Computed values

tetragonal FeNi₃Cu₄ (I4/mmm, tetragonal), under 15 GPa
functional: GAM
net spin moment: 0.48 μ_B/atom

hexagonal MnTe₂ (P6₃mc, hexagonal)
functional: optB86b-vdW+SOC
net spin moment: 1.02 μ_B/atom

rhombohedral GdYP₂ (R3̄m, rhombohedral), under biaxial strain of +1.2% in the (0001) plane
functional: PBEsol
net spin moment: 1.74 μ_B/atom

tetragonal CrTe (I4̄m2, tetragonal)
functional: AM05+SOC
remark: not the ground state
net spin moment: 0.00 μ_B/atom
experiment: CrTe (hexagonal pyrrhotite structure, P63/mmc): saturation moment per atom = 1.2 μB (0 K)

Sr2Mn3Bi2O2 (I4/mmm), spins alternating (100) planes
functional: PBEsol
net spin moment: 0.00 μ_B/atom

tetragonal MnFeGe₂ (P4/mmm, tetragonal)
functional: PBEsol+SOC
net spin moment: 0.17 μ_B/atom

trigonal Fe₅In (P3̄m1, trigonal)
functional: LDA
net spin moment: 1.82 μ_B/atom

tetragonal Nb₄Fe₅Ge (P4/mmm, tetragonal)
functional: MS-B86bl
net spin moment: 0.49 μ_B/atom

CoHgF2 (R-3m), spins tetrahedral
functional: LDA
net spin moment: 0.00 μ_B/atom

Cs2CrBr6 (Fm-3m), +3% uniaxial strain along [110]
functional: TPSS
net spin moment: 0.26 μ_B/atom

CoNi7B4 (Amm2), +1% uniaxial strain along [001]
functional: SOGGA
net spin moment: 0.06 μ_B/atom

trigonal PbMnMgF₆ (P312, trigonal)
functional: HSE06
net spin moment: 0.56 μ_B/atom

orthorhombic Mn₅Zn (Cmmm, orthorhombic), at the lattice parameters of Mn₅Al
functional: PBEsol
net spin moment: 0.48 μ_B/atom

cubic WNi₇ (Fm3̄m, cubic), +2.4% strain along the [111] axis, no transverse cell relaxation
functional: PBEsol
remark: doubtful
net spin moment: 0.11 μ_B/atom

USiS (P4/nmm)
functional: LDA (VWN)
net spin moment: 0.50 μ_B/atom

hexagonal MnS (P6₃/mmc, hexagonal)
functional: LDA
remark: not the ground state
net spin moment: 1.06 μ_B/atom

monoclinic Fe₃Co₂Ni (C2/m, monoclinic), under 9 GPa
functional: PBEsol
net spin moment: 1.64 μ_B/atom

hexagonal Mn₆Bi₂P (P6̄2m, hexagonal), AFM, alternating (0001) planes
functional: r²SCAN-L
net spin moment: 0.39 μ_B/atom

tetragonal AgCrRh₂ (P4/mmm, tetragonal), at the lattice parameters of MgCrRh₂
functional: WC
net spin moment: 0.39 μ_B/atom

monoclinic Cr₂TaHfC₄ (P2/m, monoclinic)
functional: PBEsol
remark: not the ground state
net spin moment: 0.36 μ_B/atom

B1 UAs
functional: PBEsol+SOC
net spin moment: 0.85 μ_B/atom

trigonal CsKRhF₆ (P3m1, trigonal)
functional: OFR2
net spin moment: 0.11 μ_B/atom

tetragonal Mn₃Rh (P4̄m2, tetragonal), applied [001]–[110] shear of +1.8%
functional: PBEsol
net spin moment: 0.00 μ_B/atom

CuSeO3 (P21/m)
functional: r2SCAN
net spin moment: 0.14 μ_B/atom
experiment: CuSeO3 (Pnma): saturation moment per atom = 0.16 μB (powder, SQUID magnetometry in 1 T)

monoclinic HfVSe₃Te (Pm, monoclinic), FM state
functional: rev-vdW-DF2
net spin moment: 0.20 μ_B/atom

hexagonal MoFe₃ (P6₃/mmc, hexagonal)
functional: vdW-DF-cx
net spin moment: 0.23 μ_B/atom

orthorhombic FeCo (Pnma, orthorhombic)
functional: optB88-vdW
net spin moment: 1.98 μ_B/atom
experiment: FeCo (phase not stated): saturation moment per atom = 2.4 μB (293 K)

monoclinic CuCo₄Ni₃ (C2/m, monoclinic)
functional: r2SCAN
net spin moment: 1.16 μ_B/atom

hexagonal Ni₈CuAu₃ (P6̄m2, hexagonal)
functional: r2SCAN
remark: doubtful
net spin moment: 0.40 μ_B/atom

cubic Co₃As (Pm3̄n, cubic)
functional: HISS
net spin moment: 1.50 μ_B/atom

tetragonal BaSrCaFeO₆ (P4₂/mmc, tetragonal)
functional: r²SCAN+rVV10
net spin moment: 0.40 μ_B/atom

hexagonal Co₅Al (P6̄2m, hexagonal), under 2 GPa
functional: LDA
net spin moment: 1.01 μ_B/atom